Calculated properties

Within SevenNet-0 (machine-learned potential), triclinic Fe3Al2Si3 (space group P-1) is found to have a volume of 12 Å³ per atom. When Fe3Al2Si3 (P-1) is measured, the volume is 12.54 Å³/atom (293 K, diffraction).

Within DFT (PBEsol), tetragonal Sc4Pd5Ag (space group P4/mmm) is found to have a volume of 17 Å³ per atom.

Within HSEsol, trigonal magnesium diiodide (space group P3m1) is found to have a calculated smallest direct gap of 4.682 eV.

Br substituting for N in Co3N (space group P6322) (1 in 6) was studied in hybrid DFT (HSE06) (remark: doubtful: the cell isn't fully relaxed), where its density of states within about 0.4 eV of the Fermi level equals 0.219 states/eV per atom, its spin polarisation near the Fermi level equals -58.99 %, its net spin moment of the cell equals 34 μB and its largest spin moment on one atom equals 2.109 μB.

Within HSE12s, monoclinic AlGe13C2 (space group Cm) (close dopant pair) is found to have a density of states within about 0.4 eV of the Fermi level of 0.108 states/eV per atom.

Within DFT (PBEsol), a neutral Ag-on-Ti antisite (next to 4 Ag and 8 Ti) in Ti4AuAg (space group P4/mmm) (24-atom cell, from the pure elements) is found to have a formation energy of 0.8 eV.

Within r2SCAN+rVV10, rhombohedral IrRh2NiAl4(10-10) (space group R-3m) (6.0 Å thick) (remark: doubtful: it includes the strain energy of another functional's geometry) is found to have a surface energy of 2.4 J/m².

monoclinic TiNi2Si6 (space group C2/m) was studied in DFT (LDA), where its calculated band gap equals 0.0 eV.

Within DFT (PBEsol), a (110) surface slab of TiNiGe (with a thickness of about 8 Å, orientation given in the ordered crystal's own axes) is found to have an ionization potential of 4.2 eV.

Within hybrid DFT (HSE06), orthorhombic Ta5NbMo6 (space group Immm) is found to have a density of states within about 0.4 eV of the Fermi level of 0.651 states/eV per atom.

cubic TiRuCoAl(110) (space group F-43m) (8.3 Å thick) was studied in DFT (r2SCAN), where its density of states within about 0.2 eV of the Fermi level equals 0.498 states/eV per atom.

A neutral Se vacancy (site 7 of 7) in In8Se7S (space group P3m1) (48-atom cell, from the pure elements) was studied in SevenNet-l3i5+D3(BJ) (machine-learned potential), where its formation energy equals 2.0 eV.

Tantalum replacing calcium (Ta_{Ca}) in hexagonal CaIn2Bi2 (space group P6_3/mmc) (1 out of 6) was studied in mBEEF (remark: doubtful: it includes the strain energy of another functional's geometry), where its substitution energy equals 5.0 eV.

rhombohedral Ti2Mo3 (space group R-3m) was studied in DFT (r2SCAN), where its density of states within about 0.4 eV of the Fermi level equals 0.977 states/eV per atom.

Within DFT (LDA), a neutral Na-on-In antisite (site 1 of 2) in NaIn2BiI6 (space group R3) (30-atom cell, from the pure elements) (remark: doubtful: it includes the strain energy of another functional's geometry) is found to have a formation energy of -1.6 eV.

monoclinic BaSeAs2O8 (space group C2/m) was studied in DFT (PBEsol), where its volume equals 15 Å³ per atom.